Calculated properties

[GW (G0W0 from HSE06)] anti-Ruddlesden-Popper Sr₄P₂O: calculated band-gap energy = 2.57 eV
[HSE] SrYSi₄N₇ in #186: calculated band-gap energy = 4.16 eV
[HSE] Cu3ScO6 in Cmmm: calculated band-gap energy = 1.83 eV
[r²SCAN+rVV10] TlTeSe₂ in #2: calculated band-gap energy = 0.00 eV
[HSE] CaFeSi₂O₆ hedenbergite: calculated band-gap energy = 3.62 eV
[r²SCAN] Rb₆O₂Te in #225: calculated band-gap energy = 0.00 eV
[evGW0] Zn4O3S in I-42m: calculated band-gap energy = 2.89 eV
[r²SCAN] Fe₃Co₄Al in #123: calculated band-gap energy = 0.00 eV
[GW (G0W0 from r²SCAN)] bridgmanite (MgSiO3) in Pnma: calculated band-gap energy = 9.53 eV [measured: MgSiO3 (enstatite, Pbca): band gap = 8.8 eV (300 K, normal-incidence specular reflectance)]
[r²SCAN+rVV10] BaPd₂Sn in #194: calculated band-gap energy = 0.00 eV
[HSE] BaZnPF in #129: calculated band-gap energy = 1.22 eV
[HSE] α-BaZr(PO₄)₂ in #12: calculated band-gap energy = 6.21 eV
[GW (G0W0 from r²SCAN)] Ag2HgSiSeS3 in Cm: calculated band-gap energy = 1.45 eV
[HSEsol] AuInSe₂ in #121: calculated band-gap energy = 2.45 eV
[GW (G0W0 from r²SCAN)] Ba₂Bi₂O₂Te₃ in #12, start: r²SCAN: calculated band-gap energy = 1.92 eV
[TASK] LuSnSbO₆ in #149: calculated band-gap energy = 2.23 eV
[HSE] K2NaGaP2 in Ibam: calculated band-gap energy = 2.16 eV
[HSE] P2Se5 in Fdd2: calculated band-gap energy = 2.56 eV
[r²SCAN] MnCo₈ in #139: calculated band-gap energy = 0.00 eV
[GGA-PBEsol] TiSnSb in #70: calculated band-gap energy = 0.00 eV
[r²SCAN] Ti5MoN6 in C2/m: calculated band-gap energy = 0.00 eV
[HSE] NaReO4 in I41/a: calculated band-gap energy = 5.14 eV
[HSE] Ba₂MnTe₃ in #62: calculated band-gap energy = 2.05 eV
[HSE] tetragonal LaVO₄ in #141: calculated band-gap energy = 4.58 eV [measured: LaVO4 (monoclinic monazite, P21/c): band gap = 3.4 eV (powder, 300 K, diffuse reflectance)]
[r²SCAN] Ca3LaH8 in Pm-3m: calculated band-gap energy = 0.00 eV
[GW (G0W0 from HSE06)] Ta2O5 in C2: calculated band-gap energy = 4.36 eV [measured: Ta2O5 (phase not stated): band gap = 4.0 eV (n-type)]
[HSE] AlSI in #14: calculated band-gap energy = 3.77 eV
[r²SCAN] ZnBeTe2 in P-4m2: calculated band-gap energy = 2.07 eV
[GGA-PBEsol] Y₃Ni₃Ga₈ in #71: calculated band-gap energy = 0.00 eV
[GW (G0W0 from HSE06)] ordered Mg₀.₅Cd₀.₅Se in #115: calculated band-gap energy = 3.27 eV
[HSE06+D3] chalcopyrite ZnGeSb₂: calculated band-gap energy = 0.75 eV
[GW (G0W0 from HSE06)] Cs₂AgAlF₆ in #166: calculated band-gap energy = 7.82 eV